DFT results

H4FeO2Br2 (space group C2/m) | LDA+U | magnetic moment 0.44 μB/atom
magnesium vanadium oxide (Mg₅VO₆) (space group C2/m, #12) | LDA | magnetic moment 0.25 μB/atom
L21 MnCo₂Sn | r2SCAN+rVV10 | magnetic moment 1.30 μB/atom [measured: saturation moment per atom = 1.27 μB]
barium chromium fluoride (BaCrF₆) (space group R-3m, #166), 4 GPa | SOGGA11 | magnetic moment 0.25 μB/atom
Gd₂Si₂O₇ (space group C2/m, #12), biaxial ε_∥ = +0.75%, (100) plane | mTASK | magnetic moment 1.27 μB/atom
praseodymium indium selenide (PrInSe₂) (space group Amm2, #38) | HSE06 | magnetic moment 0.50 μB/atom
GdSeF (space group P4/nmm) | HSE06 | magnetic moment 2.33 μB/atom
FeCr2SnO6 (space group R3) | TASK | magnetic moment 0.20 μB/atom
barium scandium ruthenium oxide (Ba₂ScRuO₆) (space group Fm-3m, #225) | HSEsol (remark: not the ground state) | magnetic moment 0.30 μB/atom
zinc manganese fluoride (ZnMnF₆) (space group R-3, #148), keeping the ZnIrF₆ lattice | r2SCAN | magnetic moment 0.38 μB/atom [measured: unstrained ZnMnF6 (LiSbF6 type, R-3): saturation moment per atom = 0.359 μB (4.2 K, magnetization vs 1/H)]
manganese iron zinc nitride (MnFe₂ZnN) (space group P4/mmm, #123) | N12 | magnetic moment 0.75 μB/atom
VCu₂ intermetallic (space group Cmcm, #63), keeping the VAu₂ lattice | PBEsol | magnetic moment 0.00 μB/atom
MnFe₂Ni intermetallic (space group P4/mmm, #123), 2.5 GPa | HSE06 | magnetic moment 2.70 μB/atom
HfIrPtNi intermetallic (space group Pmmm, #47) | LDA | magnetic moment 0.00 μB/atom
MnB (space group Cmcm) | SCAN+rVV10 | magnetic moment 1.02 μB/atom [measured: saturation moment per atom = 0.77 μB (10 K, vibrating-sample magnetometry)]
potassium niobium ruthenium oxide (K₂NbRuO₆) (space group P4/mmm, #123) | PBEsol | magnetic moment 0.05 μB/atom